Simulation summary

PBEsol predicts that SrIrP (P213) has a λ × mean-squared phonon energy of 157 meV² and an electron-phonon-coupling-weighted log-average phonon energy of 16.6 meV.

PBEsol, for the best-conducting or the mean polarisation gives Y2Al (Pnma) (wavelength: 633, thickness: 10) a lowest plasmon energy for the most conductive or the average polarisation of 12.58 eV.

r2SCAN+rVV10 predicts that Li2BeH4 (I-4) has a mean atomic volume of 9.2 A^3/atom. In experiments on Li2BeH4 (P21/c), the volume is 8.76 Å³/atom (293 K, diffraction).

r²SCAN predicts that LiCl (P63/mmc, no. 194) has a mean atomic volume of 16.7 A^3/atom. In the lab, LiCl (Fm-3m) shows a volume of 17.00 Å³/atom (diffraction).

r²SCAN predicts that CuGaSi2As4 (I-42m, no. 121) has a calculated band gap of 0.19 eV.

r2SCAN+rVV10 gives KNa2Ni2N2 (P4/mbm, no. 127) a crystal density of 3.21 g/cm³, a decomposition energy (negative if stable) of -22 meV/atom, a cohesion energy of 3.43 eV/atom and a N(EF) of 0.27 per eV per atom.

a learned potential, Reuss's bound at 300 K, on a structure that the potential relaxed and DFT didn't predicts that NaCuTe (P-6m2, no. 187) has a MLFF Reuss bound on the bulk modulus at T = 300 K of 28 GPa.

HSE06+D3 predicts that RbBaAs (P63/mmc, no. 194) has a calculated min. direct gap of 1.42 eV, a crystal density of 5.11 g/cm³ and a decomposition energy (negative if stable) of -69 meV/atom.